Relaxed structures from a DFT study of Cd on Si's site in Si (Fd-3m)

They can include metastable forms and reference structures, such as a clean host or a free molecule. Learned potentials proposed many of the starting structures, and made any amorphous part.

A periodic cell (CdSi127, charge -1, atomic moments summing to 0.5 μB), relaxed in r2SCAN:
128
Lattice="10.8887 -10.8887 0 10.8887 0 10.8887 0 -10.8887 10.8887" pbc="T T T"
Si 7.474 -6.113 2.03
Si 4.778 -3.416 2.037
Si 10.122 -8.759 2.103
Si 2.117 -0.754 2.126
Si 11.598 -12.952 3.423
Si 8.843 -10.204 3.405
Si 6.132 -7.488 3.399
Si 3.407 -4.764 3.405
Si 10.219 -11.571 4.753
Si 7.483 -8.854 4.768
Si 12.934 -8.857 4.753
Si 4.766 -6.131 4.761
Si 10.216 -6.121 4.768
Si 2.038 -3.417 4.777
Si 7.492 -3.405 4.761
Si 4.779 -0.676 4.777
Si 11.572 -15.651 6.121
Si 8.851 -12.923 6.12
Si 14.296 -12.933 6.124
Si 6.125 -10.208 6.122
Si 11.57 -10.209 6.123
Si 3.403 -7.487 6.127
Si 8.85 -7.488 6.12
Si 6.127 -4.766 6.123
Si 10.208 -14.29 7.482
Si 7.484 -11.569 7.486
Si 12.932 -11.57 7.484
Si 4.773 -8.853 7.477
Si 10.21 -8.848 7.485
Si 15.652 -8.846 7.482
Si 2.034 -6.109 7.467
Si 7.489 -6.128 7.484
Si 12.931 -6.122 7.486
Si 4.765 -3.403 7.488
Si 10.214 -3.411 7.477
Si 7.47 -0.672 7.467
Si 11.583 -18.351 8.82
Si 14.293 -15.658 8.844
Si 8.848 -15.649 8.847
Si 11.571 -12.932 8.846
Si 17.019 -12.931 8.844
Si 3.406 -10.192 8.841
Si 8.846 -10.206 8.847
Si 14.293 -10.209 8.846
Si 6.124 -7.486 8.844
Si 11.568 -7.484 8.847
Si 8.847 -4.762 8.844
Si 6.117 -12.922 8.852
Si 2.102 -8.75 10.128
Si 10.112 -0.74 10.127
Si 10.211 -17.015 10.203
Si 7.482 -14.289 10.207
Si 12.933 -14.294 10.207
Si 4.748 -11.566 10.217
Si 10.208 -11.57 10.206
Si 15.656 -11.57 10.207
Si 7.483 -8.847 10.209
Si 12.932 -8.846 10.206
Si 18.377 -8.849 10.203
Si 4.777 -6.115 10.211
Si 10.209 -6.121 10.209
Si 15.651 -6.12 10.207
Si 7.476 -3.415 10.211
Si 12.927 -3.385 10.217
Cd 11.595 -21.122 11.571
Si 8.829 -18.355 11.571
Si 14.307 -18.36 11.552
Si 6.125 -15.651 11.57
Si 11.57 -15.656 11.566
Si 17.013 -15.652 11.565
Si 3.42 -12.947 11.599
Si 8.846 -12.93 11.569
Si 14.294 -12.932 11.567
Si 19.722 -12.944 11.552
Si 6.12 -10.207 11.568
Si 11.569 -10.208 11.568
Si 17.018 -10.209 11.566
Si 8.845 -7.483 11.567
Si 14.292 -7.484 11.569
Si 11.568 -4.758 11.569
Si 12.933 -17.018 12.924
Si 10.21 -14.293 12.927
Si 15.656 -14.293 12.931
Si 7.483 -11.569 12.929
Si 12.932 -11.571 12.929
Si 18.381 -11.571 12.924
Si 4.751 -8.853 12.928
Si 10.207 -8.845 12.929
Si 15.655 -8.848 12.928
Si 7.483 -6.122 12.93
Si 12.93 -6.121 12.929
Si 10.214 -3.388 12.929
Si 14.315 -21.125 14.312
Si 11.567 -18.369 14.295
Si 17.008 -18.377 14.284
Si 8.85 -15.659 14.287
Si 14.289 -15.653 14.288
Si 19.739 -15.646 14.284
Si 6.126 -12.934 14.293
Si 11.569 -12.931 14.29
Si 17.016 -12.927 14.288
Si 8.846 -10.208 14.29
Si 14.293 -10.208 14.29
Si 11.57 -7.484 14.29
Si 15.652 -17.014 15.651
Si 12.933 -14.291 15.653
Si 18.376 -14.289 15.652
Si 10.208 -11.569 15.652
Si 15.653 -11.571 15.653
Si 7.483 -8.845 15.65
Si 12.93 -8.847 15.652
Si 10.207 -6.12 15.651
Si 17.013 -21.098 17.01
Si 14.286 -18.377 17.009
Si 19.737 -18.375 17.011
Si 11.57 -15.652 17.011
Si 17.012 -15.65 17.013
Si 8.848 -12.93 17.015
Si 14.286 -12.924 17.018
Si 11.568 -10.207 17.014
Si 18.375 -17.013 18.374
Si 15.65 -14.288 18.376
Si 12.925 -11.563 18.383
Si 10.208 -8.846 18.377
Si 19.712 -21.109 19.709
Si 17.012 -18.374 19.736
Si 14.284 -15.643 19.741
Si 11.553 -12.933 19.73

A periodic cell (CdSi53, charge +2), relaxed in HSE06 with forces of up to 0.12 eV/Å left:
54
Lattice="8.1665 -8.1665 0 8.1665 0 8.1665 0 -8.1665 8.1665" pbc="T T T"
Si 4.771 -3.402 2.076
Si 7.296 -5.954 2.228
Si 2.226 -0.873 2.23
Si 8.799 -10.239 3.413
Si 6.095 -7.537 3.415
Si 3.396 -4.778 3.389
Si 7.496 -8.841 4.778
Si 4.771 -6.104 4.759
Si 10.209 -6.131 4.776
Si 2.07 -3.407 4.761
Si 7.465 -3.397 4.763
Si 4.769 -0.705 4.76
Si 8.86 -12.917 6.12
Si 6.131 -10.209 6.121
Si 11.566 -10.201 6.127
Si 3.429 -7.474 6.116
Si 8.852 -7.486 6.129
Si 6.138 -4.772 6.127
Si 2.22 -5.964 7.424
Si 7.294 -0.869 7.423
Si 7.52 -11.541 7.473
Si 4.801 -8.818 7.471
Si 10.21 -8.843 7.477
Si 7.497 -6.127 7.477
Si 12.902 -6.146 7.477
Si 4.767 -3.405 7.46
Si 10.195 -3.434 7.48
Cd 8.855 -15.641 8.723
Si 6.11 -12.907 8.764
Si 3.435 -10.226 8.764
Si 8.859 -10.191 8.85
Si 6.149 -7.479 8.849
Si 11.627 -12.878 8.872
Si 14.233 -10.272 8.89
Si 11.556 -7.492 8.852
Si 8.848 -4.782 8.851
Si 10.231 -11.532 10.195
Si 12.895 -8.86 10.203
Si 7.509 -8.83 10.199
Si 4.808 -6.108 10.195
Si 10.202 -6.136 10.203
Si 7.479 -3.443 10.202
Si 11.602 -15.598 11.567
Si 8.909 -12.907 11.566
Si 14.302 -12.939 11.604
Si 6.149 -10.188 11.551
Si 11.566 -10.204 11.605
Si 8.854 -7.485 11.58
Si 12.937 -11.568 12.936
Si 10.21 -8.825 12.944
Si 7.509 -6.133 12.944
Si 14.283 -15.643 14.286
Si 11.575 -12.93 14.285
Si 8.871 -10.215 14.29

A periodic cell (CdSi53, charge +1, net moment 1 μB), relaxed in HSE06 with forces of up to 0.10 eV/Å left:
54
Lattice="8.1665 -8.1665 0 8.1665 0 8.1665 0 -8.1665 8.1665" pbc="T T T"
Si 4.773 -3.393 2.073
Si 7.358 -6.005 2.236
Si 2.167 -0.802 2.236
Si 8.812 -10.231 3.434
Si 6.097 -7.52 3.437
Si 3.4 -4.766 3.4
Si 7.492 -8.84 4.796
Si 4.771 -6.104 4.768
Si 10.217 -6.115 4.795
Si 2.062 -3.398 4.77
Si 7.481 -3.388 4.773
Si 4.775 -0.684 4.771
Si 8.875 -12.91 6.117
Si 6.127 -10.206 6.143
Si 11.577 -10.201 6.131
Si 3.427 -7.455 6.113
Si 8.855 -7.478 6.143
Si 6.132 -4.755 6.131
Si 2.175 -6.001 7.426
Si 7.354 -0.803 7.43
Si 7.523 -11.55 7.482
Si 4.785 -8.809 7.481
Si 10.219 -8.841 7.486
Si 7.493 -6.113 7.486
Si 12.923 -6.137 7.486
Si 4.772 -3.394 7.486
Si 10.196 -3.407 7.488
Cd 8.866 -15.634 8.77
Si 6.138 -12.925 8.797
Si 11.61 -12.89 8.847
Si 3.41 -10.191 8.797
Si 8.862 -10.192 8.858
Si 14.26 -10.238 8.863
Si 6.142 -7.47 8.858
Si 11.567 -7.484 8.858
Si 8.848 -4.764 8.859
Si 10.234 -11.545 10.199
Si 12.918 -8.851 10.206
Si 7.506 -8.828 10.205
Si 4.789 -6.099 10.2
Si 10.209 -6.123 10.207
Si 7.481 -3.412 10.206
Si 11.606 -15.601 11.592
Si 8.899 -12.897 11.59
Si 14.303 -12.927 11.595
Si 6.147 -10.185 11.565
Si 11.571 -10.197 11.595
Si 8.856 -7.476 11.581
Si 12.94 -11.559 12.938
Si 10.216 -8.822 12.943
Si 7.508 -6.118 12.944
Si 14.289 -15.644 14.282
Si 11.584 -12.915 14.305
Si 8.859 -10.205 14.285

A periodic cell (CdSi53), relaxed in HSE06:
54
Lattice="8.1665 -8.1665 0 8.1665 0 8.1665 0 -8.1665 8.1665" pbc="T T T"
Si 4.771 -3.394 2.054
Si 7.433 -6.061 2.245
Si 2.111 -0.723 2.247
Si 8.823 -10.226 3.444
Si 6.102 -7.512 3.445
Si 3.402 -4.765 3.397
Si 7.486 -8.847 4.805
Si 4.769 -6.112 4.766
Si 10.227 -6.107 4.808
Si 2.054 -3.399 4.767
Si 7.489 -3.39 4.768
Si 4.776 -0.678 4.768
Si 8.882 -12.915 6.106
Si 11.58 -10.205 6.13
Si 8.855 -7.477 6.146
Si 3.42 -7.45 6.104
Si 6.128 -4.752 6.13
Si 6.121 -10.212 6.159
Si 2.14 -6.033 7.421
Si 7.405 -0.75 7.425
Si 7.523 -11.568 7.485
Si 4.766 -8.809 7.484
Si 10.22 -8.843 7.489
Si 7.49 -6.111 7.49
Si 12.945 -6.144 7.484
Si 4.772 -3.394 7.498
Si 10.188 -3.384 7.486
Cd 8.861 -15.646 8.773
Si 6.172 -12.962 8.823
Si 11.595 -12.906 8.825
Si 3.372 -10.158 8.825
Si 14.283 -10.214 8.824
Si 8.863 -10.201 8.86
Si 6.133 -7.469 8.86
Si 11.577 -7.485 8.857
Si 8.847 -4.753 8.858
Si 10.234 -11.562 10.2
Si 12.941 -8.853 10.199
Si 7.501 -8.831 10.203
Si 4.772 -6.098 10.202
Si 10.209 -6.123 10.201
Si 7.48 -3.388 10.2
Si 11.61 -15.608 11.614
Si 8.892 -12.896 11.61
Si 14.303 -12.92 11.581
Si 6.141 -10.193 11.563
Si 11.576 -10.197 11.581
Si 8.855 -7.477 11.577
Si 12.939 -11.559 12.937
Si 10.214 -8.834 12.938
Si 7.498 -6.119 12.938
Si 14.289 -15.671 14.268
Si 11.59 -12.907 14.325
Si 8.829 -10.206 14.271

A periodic cell (CdSi53, charge -1, net moment 1 μB), relaxed in HSE06:
54
Lattice="8.1665 -8.1665 0 8.1665 0 8.1665 0 -8.1665 8.1665" pbc="T T T"
Si 4.764 -3.403 2.033
Si 7.429 -6.069 2.166
Si 2.101 -0.732 2.166
Si 8.844 -10.224 3.423
Si 6.106 -7.49 3.424
Si 3.4 -4.766 3.404
Si 7.484 -8.848 4.766
Si 4.761 -6.133 4.759
Si 10.214 -6.119 4.768
Si 2.034 -3.405 4.759
Si 7.493 -3.4 4.76
Si 4.767 -0.673 4.759
Si 8.876 -12.925 6.107
Si 6.122 -10.212 6.134
Si 11.576 -10.216 6.122
Si 3.41 -7.457 6.107
Si 8.848 -7.485 6.129
Si 6.117 -4.758 6.122
Si 2.115 -6.056 7.414
Si 7.415 -0.745 7.414
Si 7.501 -11.579 7.473
Si 10.213 -8.851 7.477
Si 4.755 -8.833 7.473
Si 7.482 -6.119 7.477
Si 12.941 -6.136 7.473
Si 4.764 -3.402 7.497
Si 10.196 -3.389 7.474
Cd 8.849 -15.651 8.8
Si 6.138 -12.943 8.844
Si 11.578 -12.924 8.813
Si 3.391 -10.193 8.845
Si 8.849 -10.211 8.847
Si 14.285 -10.212 8.812
Si 6.123 -7.484 8.847
Si 11.572 -7.487 8.846
Si 8.845 -4.759 8.846
Si 10.216 -11.579 10.191
Si 12.943 -8.851 10.19
Si 7.488 -8.846 10.2
Si 4.755 -6.117 10.192
Si 10.207 -6.125 10.199
Si 7.482 -3.388 10.19
Si 11.59 -15.646 11.592
Si 8.853 -12.911 11.591
Si 14.297 -12.931 11.561
Si 6.126 -10.207 11.569
Si 11.567 -10.203 11.562
Si 8.847 -7.485 11.571
Si 12.932 -11.567 12.918
Si 10.209 -8.845 12.931
Si 7.487 -6.124 12.931
Si 14.283 -15.679 14.271
Si 11.575 -12.922 14.301
Si 8.819 -10.214 14.272

A periodic cell (CdSi53, charge -2), relaxed in HSE06:
54
Lattice="8.1665 -8.1665 0 8.1665 0 8.1665 0 -8.1665 8.1665" pbc="T T T"
Si 4.764 -3.403 2.029
Si 7.429 -6.065 2.085
Si 2.104 -0.737 2.085
Si 8.883 -10.21 3.405
Si 6.123 -7.449 3.405
Si 3.404 -4.762 3.418
Si 7.492 -8.84 4.731
Si 10.206 -6.127 4.733
Si 4.76 -6.145 4.766
Si 2.022 -3.406 4.766
Si 7.504 -3.399 4.766
Si 4.767 -0.661 4.766
Si 8.878 -12.926 6.124
Si 6.133 -10.2 6.117
Si 11.575 -10.215 6.128
Si 3.407 -7.456 6.125
Si 8.847 -7.484 6.116
Si 6.117 -4.758 6.128
Si 2.091 -6.077 7.431
Si 7.438 -0.727 7.428
Si 7.484 -11.581 7.477
Si 4.752 -8.849 7.476
Si 10.209 -8.845 7.48
Si 7.486 -6.123 7.48
Si 12.944 -6.12 7.476
Si 4.764 -3.403 7.508
Si 10.213 -3.388 7.476
Si 11.566 -12.933 8.815
Si 8.844 -10.213 8.847
Si 14.295 -10.203 8.813
Si 6.12 -7.489 8.847
Si 11.576 -7.482 8.846
Si 8.851 -4.756 8.846
Cd 8.849 -15.652 8.852
Si 6.111 -12.917 8.876
Si 3.418 -10.222 8.876
Si 10.204 -11.587 10.199
Si 7.485 -8.849 10.207
Si 12.953 -8.839 10.197
Si 4.746 -6.129 10.198
Si 10.21 -6.122 10.205
Si 7.493 -3.379 10.196
Si 11.575 -15.685 11.573
Si 8.814 -12.925 11.575
Si 14.298 -12.933 11.555
Si 6.122 -10.21 11.583
Si 11.566 -10.2 11.555
Si 8.848 -7.485 11.577
Si 12.933 -11.566 12.914
Si 10.211 -8.848 12.938
Si 7.485 -6.121 12.938
Si 14.286 -15.681 14.289
Si 11.565 -12.933 14.284
Si 8.817 -10.213 14.288

A periodic cell (CdSi53), relaxed in HSE06:
54
Lattice="8.1665 -8.1665 0 8.1665 0 8.1665 0 -8.1665 8.1665" pbc="T T T"
Si 4.765 -3.401 2.043
Si 7.368 -6.026 2.152
Si 2.145 -0.795 2.152
Si 8.83 -10.229 3.413
Si 6.1 -7.502 3.415
Si 3.4 -4.766 3.401
Si 7.488 -8.844 4.758
Si 4.765 -6.124 4.755
Si 10.206 -6.127 4.757
Si 2.043 -3.402 4.756
Si 7.484 -3.401 4.758
Si 4.764 -0.681 4.757
Si 8.872 -12.916 6.118
Si 6.126 -10.207 6.122
Si 11.569 -10.208 6.122
Si 3.42 -7.46 6.117
Si 8.847 -7.486 6.124
Si 6.125 -4.764 6.122
Si 2.16 -6.012 7.422
Si 7.359 -0.801 7.429
Si 7.502 -11.562 7.471
Si 4.773 -8.831 7.47
Si 10.209 -8.847 7.475
Si 7.486 -6.123 7.475
Si 12.92 -6.133 7.475
Si 4.764 -3.402 7.476
Si 10.2 -3.411 7.475
Cd 8.858 -15.64 8.783
Si 6.109 -12.912 8.815
Si 11.602 -12.899 8.84
Si 3.422 -10.222 8.815
Si 8.849 -10.202 8.848
Si 6.132 -7.484 8.848
Si 11.561 -7.487 8.848
Si 8.846 -4.77 8.848
Si 14.255 -10.244 8.853
Si 10.219 -11.559 10.193
Si 12.918 -8.852 10.198
Si 7.492 -8.841 10.203
Si 4.775 -6.114 10.193
Si 10.206 -6.126 10.204
Si 7.48 -3.414 10.198
Si 11.588 -15.634 11.572
Si 8.866 -12.913 11.571
Si 14.298 -12.938 11.582
Si 6.13 -10.202 11.566
Si 11.561 -10.201 11.582
Si 8.848 -7.485 11.576
Si 12.932 -11.567 12.923
Si 10.208 -8.833 12.942
Si 7.498 -6.127 12.942
Si 14.281 -15.66 14.285
Si 11.569 -12.93 14.285
Si 8.841 -10.215 14.287

A periodic cell (CdSi53, charge +2), relaxed in DD-RSH-CAM with forces of up to 0.10 eV/Å left:
54
Lattice="8.1665 -8.1665 0 8.1665 0 8.1665 0 -8.1665 8.1665" pbc="T T T"
Si 4.771 -3.402 2.076
Si 7.292 -5.948 2.233
Si 2.231 -0.878 2.235
Si 8.799 -10.24 3.413
Si 6.095 -7.537 3.415
Si 3.396 -4.779 3.389
Si 7.496 -8.842 4.778
Si 4.771 -6.104 4.759
Si 10.209 -6.131 4.776
Si 2.069 -3.408 4.761
Si 7.465 -3.396 4.764
Si 4.769 -0.705 4.76
Si 8.859 -12.916 6.119
Si 6.131 -10.209 6.121
Si 11.566 -10.201 6.126
Si 3.43 -7.474 6.115
Si 8.852 -7.486 6.128
Si 6.138 -4.772 6.126
Si 2.223 -5.96 7.418
Si 7.289 -0.875 7.413
Si 7.519 -11.541 7.473
Si 4.801 -8.819 7.471
Si 10.21 -8.843 7.477
Si 7.497 -6.127 7.477
Si 12.902 -6.145 7.478
Si 4.767 -3.405 7.46
Si 10.195 -3.434 7.48
Cd 8.853 -15.644 8.733
Si 6.108 -12.905 8.765
Si 3.437 -10.227 8.764
Si 8.859 -10.191 8.85
Si 6.149 -7.479 8.849
Si 11.627 -12.878 8.873
Si 14.233 -10.273 8.89
Si 11.556 -7.492 8.852
Si 8.847 -4.782 8.851
Si 10.231 -11.531 10.195
Si 12.895 -8.86 10.204
Si 7.509 -8.83 10.199
Si 4.809 -6.108 10.195
Si 10.202 -6.137 10.203
Si 7.479 -3.443 10.203
Si 11.603 -15.598 11.568
Si 8.909 -12.905 11.568
Si 14.301 -12.938 11.605
Si 6.149 -10.188 11.551
Si 11.567 -10.205 11.605
Si 8.854 -7.486 11.579
Si 12.937 -11.569 12.937
Si 10.211 -8.825 12.943
Si 7.51 -6.133 12.943
Si 14.282 -15.642 14.284
Si 11.574 -12.931 14.285
Si 8.872 -10.216 14.288

A periodic cell (CdSi53, charge +1, net moment 1 μB), relaxed in DD-RSH-CAM with forces of up to 0.10 eV/Å left:
54
Lattice="8.1665 -8.1665 0 8.1665 0 8.1665 0 -8.1665 8.1665" pbc="T T T"
Si 4.773 -3.393 2.073
Si 7.351 -5.995 2.241
Si 2.177 -0.81 2.242
Si 8.812 -10.232 3.435
Si 6.097 -7.52 3.437
Si 3.4 -4.766 3.399
Si 7.492 -8.841 4.796
Si 4.77 -6.104 4.768
Si 10.218 -6.115 4.795
Si 2.062 -3.399 4.77
Si 7.481 -3.387 4.773
Si 4.776 -0.685 4.771
Si 8.874 -12.909 6.116
Si 6.127 -10.206 6.143
Si 11.577 -10.2 6.131
Si 3.428 -7.455 6.112
Si 8.855 -7.478 6.142
Si 6.132 -4.755 6.131
Si 2.178 -5.997 7.422
Si 7.35 -0.807 7.422
Si 7.522 -11.55 7.482
Si 4.785 -8.809 7.481
Si 10.218 -8.841 7.486
Si 7.493 -6.113 7.486
Si 12.923 -6.137 7.486
Si 4.772 -3.394 7.486
Si 10.196 -3.407 7.488
Cd 8.863 -15.636 8.78
Si 6.136 -12.922 8.796
Si 11.61 -12.89 8.847
Si 3.413 -10.194 8.796
Si 8.862 -10.192 8.858
Si 14.26 -10.238 8.862
Si 6.142 -7.47 8.858
Si 11.567 -7.484 8.858
Si 8.848 -4.764 8.859
Si 10.234 -11.545 10.199
Si 12.919 -8.851 10.206
Si 7.506 -8.827 10.205
Si 4.789 -6.099 10.2
Si 10.208 -6.124 10.207
Si 7.481 -3.412 10.206
Si 11.608 -15.601 11.594
Si 8.899 -12.895 11.592
Si 14.303 -12.927 11.595
Si 6.147 -10.185 11.564
Si 11.572 -10.197 11.595
Si 8.856 -7.476 11.581
Si 12.94 -11.56 12.939
Si 10.216 -8.822 12.943
Si 7.508 -6.118 12.944
Si 14.288 -15.644 14.28
Si 11.583 -12.915 14.306
Si 8.859 -10.206 14.283

A periodic cell (CdSi53, charge -1, net moment 1 μB), relaxed in DD-RSH-CAM:
54
Lattice="8.1665 -8.1665 0 8.1665 0 8.1665 0 -8.1665 8.1665" pbc="T T T"
Si 4.763 -3.403 2.033
Si 7.419 -6.058 2.172
Si 2.111 -0.743 2.172
Si 8.843 -10.225 3.424
Si 6.105 -7.49 3.425
Si 3.4 -4.766 3.404
Si 7.484 -8.848 4.766
Si 4.761 -6.133 4.759
Si 10.214 -6.119 4.769
Si 2.034 -3.406 4.76
Si 7.492 -3.399 4.76
Si 4.767 -0.674 4.759
Si 8.876 -12.923 6.106
Si 6.122 -10.212 6.133
Si 11.576 -10.216 6.122
Si 3.411 -7.458 6.106
Si 8.848 -7.485 6.13
Si 6.116 -4.757 6.123
Si 2.119 -6.051 7.41
Si 7.411 -0.75 7.409
Si 7.501 -11.578 7.472
Si 10.213 -8.851 7.477
Si 4.756 -8.832 7.472
Si 7.482 -6.119 7.477
Si 12.94 -6.137 7.472
Si 4.764 -3.402 7.497
Si 10.196 -3.39 7.474
Cd 8.849 -15.651 8.807
Si 6.134 -12.939 8.842
Si 11.579 -12.923 8.813
Si 3.395 -10.197 8.842
Si 8.849 -10.211 8.847
Si 14.284 -10.213 8.812
Si 6.123 -7.483 8.847
Si 11.572 -7.487 8.846
Si 8.845 -4.759 8.847
Si 10.217 -11.579 10.191
Si 12.943 -8.851 10.19
Si 7.488 -8.845 10.199
Si 4.755 -6.117 10.191
Si 10.207 -6.125 10.199
Si 7.481 -3.388 10.19
Si 11.592 -15.645 11.593
Si 8.854 -12.91 11.592
Si 14.297 -12.931 11.561
Si 6.127 -10.206 11.569
Si 11.567 -10.203 11.561
Si 8.847 -7.485 11.571
Si 12.932 -11.567 12.917
Si 10.209 -8.845 12.93
Si 7.487 -6.124 12.93
Si 14.282 -15.679 14.27
Si 11.575 -12.922 14.301
Si 8.82 -10.215 14.271

A periodic cell (CdSi53, charge -2), relaxed in DD-RSH-CAM:
54
Lattice="8.1665 -8.1665 0 8.1665 0 8.1665 0 -8.1665 8.1665" pbc="T T T"
Si 4.764 -3.403 2.029
Si 7.421 -6.056 2.092
Si 2.112 -0.745 2.092
Si 8.881 -10.211 3.407
Si 6.121 -7.45 3.406
Si 3.403 -4.762 3.419
Si 7.492 -8.84 4.731
Si 10.206 -6.128 4.734
Si 4.759 -6.145 4.766
Si 2.021 -3.405 4.767
Si 7.505 -3.399 4.766
Si 4.767 -0.661 4.766
Si 8.878 -12.925 6.124
Si 6.133 -10.201 6.116
Si 11.575 -10.215 6.128
Si 3.408 -7.456 6.124
Si 8.847 -7.484 6.118
Si 6.116 -4.758 6.128
Si 2.098 -6.071 7.425
Si 7.432 -0.732 7.421
Si 7.484 -11.58 7.475
Si 4.753 -8.849 7.475
Si 10.209 -8.846 7.48
Si 7.486 -6.123 7.48
Si 12.943 -6.12 7.475
Si 4.764 -3.403 7.507
Si 10.212 -3.389 7.475
Si 11.568 -12.931 8.815
Si 8.844 -10.213 8.847
Si 14.293 -10.204 8.813
Si 6.12 -7.489 8.847
Si 11.576 -7.482 8.846
Si 8.851 -4.756 8.846
Cd 8.849 -15.652 8.854
Si 6.108 -12.914 8.874
Si 3.421 -10.224 8.874
Si 10.205 -11.587 10.198
Si 7.485 -8.848 10.207
Si 12.953 -8.839 10.196
Si 4.746 -6.128 10.197
Si 10.21 -6.122 10.205
Si 7.492 -3.379 10.196
Si 11.577 -15.684 11.576
Si 8.815 -12.923 11.577
Si 14.298 -12.933 11.555
Si 6.123 -10.21 11.584
Si 11.566 -10.2 11.555
Si 8.848 -7.485 11.578
Si 12.933 -11.566 12.912
Si 10.212 -8.848 12.938
Si 7.484 -6.121 12.938
Si 14.285 -15.681 14.288
Si 11.565 -12.933 14.283
Si 8.817 -10.214 14.287

A periodic cell (CdSi53, net moment 2 μB), relaxed in DD-RSH-CAM:
54
Lattice="8.1665 -8.1665 0 8.1665 0 8.1665 0 -8.1665 8.1665" pbc="T T T"
Si 4.765 -3.401 2.044
Si 7.362 -6.017 2.159
Si 2.153 -0.801 2.159
Si 8.829 -10.23 3.415
Si 6.1 -7.502 3.416
Si 3.4 -4.767 3.401
Si 7.488 -8.844 4.758
Si 4.765 -6.123 4.756
Si 10.206 -6.127 4.757
Si 2.043 -3.402 4.757
Si 7.484 -3.4 4.758
Si 4.765 -0.681 4.757
Si 8.871 -12.916 6.117
Si 6.126 -10.207 6.122
Si 11.569 -10.208 6.122
Si 3.421 -7.46 6.115
Si 8.847 -7.486 6.124
Si 6.125 -4.764 6.122
Si 2.165 -6.007 7.416
Si 7.354 -0.807 7.42
Si 7.502 -11.561 7.471
Si 4.774 -8.831 7.47
Si 10.209 -8.846 7.475
Si 7.487 -6.123 7.475
Si 12.92 -6.133 7.474
Si 4.764 -3.402 7.475
Si 10.2 -3.411 7.475
Cd 8.856 -15.642 8.788
Si 6.107 -12.91 8.815
Si 11.602 -12.898 8.84
Si 3.424 -10.223 8.814
Si 8.849 -10.202 8.848
Si 6.132 -7.484 8.848
Si 11.562 -7.487 8.848
Si 8.846 -4.77 8.848
Si 14.254 -10.244 8.852
Si 10.219 -11.558 10.193
Si 12.918 -8.853 10.197
Si 7.492 -8.841 10.203
Si 4.775 -6.114 10.192
Si 10.205 -6.126 10.204
Si 7.48 -3.413 10.198
Si 11.59 -15.633 11.574
Si 8.867 -12.911 11.573
Si 14.298 -12.938 11.582
Si 6.131 -10.201 11.566
Si 11.562 -10.202 11.582
Si 8.848 -7.485 11.577
Si 12.932 -11.568 12.923
Si 10.208 -8.833 12.941
Si 7.498 -6.126 12.941
Si 14.279 -15.66 14.283
Si 11.569 -12.93 14.285
Si 8.842 -10.217 14.285

A periodic cell (CdSi53), relaxed in DD-RSH-CAM with forces of up to 0.13 eV/Å left:
54
Lattice="8.1665 -8.1665 0 8.1665 0 8.1665 0 -8.1665 8.1665" pbc="T T T"
Si 4.763 -3.403 2.036
Si 7.402 -6.044 2.239
Si 2.129 -0.756 2.238
Si 8.817 -10.234 3.428
Si 6.093 -7.517 3.43
Si 3.395 -4.771 3.387
Si 7.48 -8.853 4.783
Si 4.758 -6.123 4.758
Si 10.216 -6.117 4.784
Si 2.043 -3.41 4.758
Si 7.483 -3.392 4.759
Si 4.773 -0.684 4.758
Si 8.878 -12.926 6.1
Si 6.116 -10.218 6.141
Si 11.572 -10.213 6.117
Si 3.41 -7.455 6.098
Si 8.848 -7.485 6.128
Si 6.12 -4.76 6.118
Si 2.133 -6.041 7.416
Si 7.4 -0.757 7.419
Si 7.517 -11.573 7.47
Si 4.762 -8.816 7.469
Si 10.212 -8.849 7.474
Si 12.935 -6.153 7.471
Si 7.485 -6.12 7.474
Si 4.765 -3.401 7.489
Si 10.18 -3.395 7.472
Cd 8.849 -15.651 8.766
Si 6.16 -12.964 8.805
Si 11.587 -12.914 8.812
Si 3.371 -10.171 8.806
Si 8.854 -10.206 8.846
Si 14.276 -10.221 8.812
Si 6.129 -7.479 8.846
Si 11.566 -7.491 8.847
Si 8.841 -4.764 8.847
Si 10.223 -11.571 10.185
Si 12.932 -8.86 10.186
Si 7.496 -8.838 10.194
Si 4.765 -6.11 10.186
Si 10.201 -6.131 10.195
Si 7.473 -3.397 10.186
Si 6.133 -10.2 11.549
Si 11.605 -15.621 11.6
Si 8.878 -12.9 11.597
Si 14.296 -12.931 11.568
Si 11.566 -10.206 11.568
Si 8.848 -7.485 11.573
Si 12.931 -11.568 12.923
Si 10.206 -8.843 12.933
Si 7.489 -6.127 12.933
Si 14.282 -15.683 14.261
Si 11.579 -12.919 14.308
Si 8.817 -10.214 14.265
